Computed values

When RuCoPtNi [P4mm] is calculated with SevenNet-0 (machine-learned potential), the ΔHf is 0.03 eV per atom. We ran PBEsol+D3 on RbMg2AsSe [I-4m2] (-0.5% biaxial strain in the (001) plane) (remark: without LO-TO splitting) and found that its highest optical phonon frequency at Γ is 328 cm⁻¹. We ran PW91 on CsRbZrCl₆ [F4̄3m, no. 216] (ε = +1.6% along [110], all other strain components zero) and found that its calculated minimum direct energy gap is 3.663 eV. We ran PET-OMAD-S (machine-learned potential) on AuAg2Sn [Pmm2] (+1.6% biaxial strain in the (010) plane, other dimensions held) and found that its strain energy Es is 5.347 meV atom⁻¹ and its mean in-plane stress (negative in compression) is 2.690 GPa. When GeSi₄C₅ [I4̄, no. 82] is calculated with HSE06@PBE, the calculated minimum direct energy gap is 3.002 eV. When SiGe [F-43m] (on the lattice of SiSn) is calculated with GFN1-xTB (tight binding) (remark: without LO-TO splitting), the highest optical phonon frequency at Γ is 233 cm⁻¹. Experiment gives Si0.5Ge0.5 (diamond-type random alloy, Fd-3m) a highest zone-centre phonon of 490 cm⁻¹ (film, 300 K, Raman scattering). When Al₂SiO₅ [Cmcm, no. 63] is calculated with SevenNet-l3i5 (machine-learned potential), the mean atomic volume is 9.5 Å³/atom. Measurements on Al2SiO5 (P-1) find a volume of 9.19 Å³/atom (diffraction). When CaZn₂P₂ [P3̄m1, no. 164] (-2% axial strain in the [0001] direction) is calculated with PBEsol (remark: doubtful), the average high-frequency dielectric constant is 11.46 and the isotropically averaged refractive index n(λ → ∞) is 3.386. When Cd₂AsI [P6̄m2, no. 187] is calculated with rev-vdW-DF2, the density of states within about 0.2 eV of the Fermi energy is 0.242 states/eV per atom and the mean Fermi speed is 4.836 10⁵ m/s. When LiZnP (lithium zinc phosphide) [F4̄3m, no. 216] is calculated with r2SCAN+D3(BJ), the hole conductivity effective mass (directional harmonic mean) is 0.246 m0, the isotropic shear modulus μ (Hill approximation) is 60.10 GPa, the VRH Young's modulus is 141.4 GPa, the single-crystal elastic constant C11 is 143.8 GPa and the single-crystal elastic constant C12 is 37.52 GPa. We ran PBE on ilmenite-type ZnSiO3 [R-3] and found that its mean atomic volume is 9.3 Å³/atom. In experiments on ZnSiO3 (C2/c), the volume is 11.05 Å³/atom (diffraction). We ran PBE on CsSrBr₃ (cesium strontium bromide) [P1, no. 1] (at 4 GPa) and found that its CBM effective mass is 0.35 m0. We ran PET-OMat-S (machine-learned potential) on monoclinic hafnium oxide [P2₁/c, no. 14] (+2% (001) biaxial strain) and found that its strain energy Es is 11.14 meV atom⁻¹ and its mean in-plane stress (negative in compression) is 7.563 GPa. We ran MACE-MPA-0 (machine-learned potential) on Ba₂FeNbO₆ (barium iron niobate) [P4/mmm, no. 123] and found that its isotropic shear modulus μ (Hill approximation) is 77.56 GPa, its VRH Young's modulus is 196.0 GPa, its single-crystal elastic constant C11 is 257.1 GPa, its single-crystal elastic constant C12 is 92.03 GPa, its single-crystal elastic constant C13 is 92.93 GPa and its single-crystal elastic constant C33 is 187.1 GPa. We ran SCAN on NbW [Pm-3m] and found that its density of states within about 0.2 eV of the Fermi energy is 0.547 states/eV per atom and its mean Fermi speed is 8.701 10⁵ m/s. When Al10P8SbAs [Pm] is calculated with PBE+D3, the calculated minimum direct energy gap is 0.410 eV. When Fe₃Co₃Pt₂ [Pmmm, no. 47] (+0.75% axial strain in the [100] direction) is calculated with rSCAN, the magnetic moment is 1.88 μ_B/atom. We ran PBE+D3(BJ) on InGaAlP3 [Imm2] (+1% biaxial strain in the (001) plane) and found that its mean atomic volume is 22.2 Å³/atom. When B3N2P [Imm2] is calculated with PBE, the a-axis length is 2.792 angstrom, the unit-cell edge length b is 8.440 angstrom, the lattice parameter c is 3.961 angstrom, the mass density is 3.253 g/cm³, the ⟨dNN⟩ is 1.648 angstrom and the shortest center-to-vertex distance in the B coordination polyhedron is 1.601 angstrom. We ran optB86b-vdW on HfTi₃O₈ [C2/m, no. 12] (-0.75% axial strain in the [001] direction) and found that its hole conductivity effective mass (directional harmonic mean) is 2.890 m0. When GaB₃N₃As [Cm, no. 8] (at 4 GPa) is calculated with GW (G₀W₀@PBE) (remark: doubtful: the step to a band edge, which was taken from another method's bands, may not hold here), the calculated minimum direct energy gap is 1.243 eV. When SnSi₅ [P31m, no. 157] is calculated with PBE, the single-crystal elastic constant C33 is 177.3 GPa and the single-crystal elastic constant C44 is 40.43 GPa. We ran LDA on Ga₂AlN₃ [Imm2, no. 44] and found that its mean atomic volume is 10.8 Å³/atom. When Pb₂MgSeTe₂ [P3m1, no. 156] (at 3 GPa) is calculated with PBE (remark: doubtful: the gap is so narrow that the bands may be crossed or inverted), the calculated minimum direct energy gap is 0.609 eV.